{"compound": "ZrTiB", "space_group": "Cm", "method": "r2SCAN meta-GGA", "atomic volume [Å^3/atom]": 15}
{"compound": "Mo1 Pt4 Si6 W1", "space_group": "No. 6", "method": "MS0", "atomic volume [Å^3/atom]": 14}
{"compound": "Mg1 O3 Ti1", "space_group": "No. 2", "method": "r2SCAN+rVV10", "atomic volume [Å^3/atom]": 14, "experiment": "Mg1 O3 Ti1 (R-3): volume 10.25 Å³/atom (diffraction)"}
{"compound": "TaIrGe", "space_group": "F-43m", "method": "r2SCAN meta-GGA", "atomic volume [Å^3/atom]": 18}
{"compound": "ordered Mg0.25Cd1.75Si", "space_group": "No. 215", "method": "DFT (PBEsol)", "atomic volume [Å^3/atom]": 21}
{"compound": "Ca2 Ni1 O4", "space_group": "No. 227", "method": "N12", "atomic volume [Å^3/atom]": 13}
{"compound": "F1 I1 Rb1", "space_group": "No. 69", "method": "HSE06 hybrid DFT", "atomic volume [Å^3/atom]": 31}
{"compound": "Ta4 V3", "space_group": "No. 12", "method": "DFT (PBEsol)", "atomic volume [Å^3/atom]": 16}